Computed values

Within r2SCAN+rVV10, In substituting for Ge (site 2 of 2) in Sn2Ge4Te7 [R-3m] (1 in 16) is found to have a lattice parameter a of 4.193 Å, a c-axis lattice parameter of 74.02 Å, a mean distance between the dopant and its 3 nearest neighbours of 2.885 Å and a volume change per atom of 0.295 %. N substituting for C (site 2 of 6) in Al4Hf2ZrC6 [R3m] (1 in 24) was studied in HSE06 hybrid DFT, where its near-Fermi-level density of states (DOS, window half-width ≈ 0.4 eV) equals 0.065 states/eV per atom. Within HSE06 hybrid DFT, the (111) surface of Sr2Ca6Ir [Fm-3m] (13.0 Å film) is found to have a computed bandgap energy of 0.00 eV. As measured, Mo3Pt (Pm-3n) has a volume of 15.50 Å³/atom (diffraction). A15 Mo3Pt [Pm-3n] was studied in DFT-LDA, where its atomic volume equals 14.9 Å^3/atom. As substituting for Sb in InAl3Sb4 [I-42m] (12.5% As) was studied in HSE06 hybrid DFT, where its lattice parameter a equals 6.204 Å, its c-axis lattice parameter equals 12.37 Å, its mean distance between the dopant and its 4 nearest neighbours equals 2.557 Å and its volume change per atom equals -2.858 %. Within HSE06 hybrid DFT, V substituting for Mo in Sr2MoO5 [C2/m] (1 in 4) is found to have a computed maximum bandgap in the neighbourhood of the Fermi energy of 3.656 eV and a computed electronic gap between occupied and empty levels of 0.000 eV. orthorhombic ordered Hf0.5Ti0.5Ag [Cmm2, orthorhombic] was studied in PET-OMat-S (machine-learned potential), where its VRH shear modulus G equals 47.33 GPa, its E_Hill equals 124.2 GPa, its Hill-averaged Poisson ratio equals 0.312, its polycrystalline longitudinal sound velocity equals 4.173 km/s, its aggregate shear-wave velocity VS equals 2.180 km/s and its θD^el equals 274.9 K. Within r2SCAN meta-GGA, a neutral Sb vacancy defect (Vac_Sb) (4-fold site) in tetragonal CaNiSb2 (calcium nickel antimonide) [P4/nmm, tetragonal] (pure-element reservoirs, 32-atom supercell) is found to have a formation enthalpy of 2.82 eV. monoclinic HfTeSCl2 [Cm, monoclinic] was studied in r2SCAN+D3(BJ), where its ρ equals 5.337 g/cm³, its mean nearest-neighbour (NN) spacing equals 2.483 Å, its lattice parameter a equals 6.416 Å, its lattice parameter b equals 12.23 Å, its c-axis lattice parameter equals 6.875 Å and its conventional-cell β equals 109.3 °. A Sn dopant on a Ta site (Sn_Ta) (site 2 of 2) in 6R-tantalum disulphide (site fraction 1/8) was studied in HSE06 hybrid DFT, where its near-Fermi-level density of states (DOS, window half-width ≈ 0.4 eV) equals 0.325 states/eV per atom. The neutral F interstitial (F_i) in rhombohedral Ba2KO6I [R-3, rhombohedral] (30 atoms per supercell) was studied in HSE06 hybrid DFT (remark: doubtful), where its computed maximum bandgap in the neighbourhood of the Fermi energy equals 2.640 eV. The (010) surface of ZrTi5C6 [C2/m] (9.3 Å film) was studied in HISS, where its workfunction equals 4.04 eV. orthorhombic BaLaSr2Zn intermetallic [Cmcm, orthorhombic] was studied in DFT (PBEsol), where its computed bandgap energy equals 0.00 eV. A (100) slab of orthorhombic Sr2MgSb2 (strontium magnesium antimonide) [Cmc2_1, orthorhombic] (9.5 Å thick) was studied in HISS, where its computed Eg (direct) equals 1.201 eV. Within r2SCAN+D3(BJ), a sheet of trigonal AlPSiS [P3m1, trigonal] (thickness of 3 layers) (remark: doubtful) is found to have a CBM depth below vacuum of 6.12 eV. tetragonal Y2NbIr4Si3 (yttrium niobium iridium silicide) [P-4m2, tetragonal] was studied in HSE06 hybrid DFT, where its near-Fermi-level density of states (DOS, window half-width ≈ 0.4 eV) equals 0.426 states/eV per atom.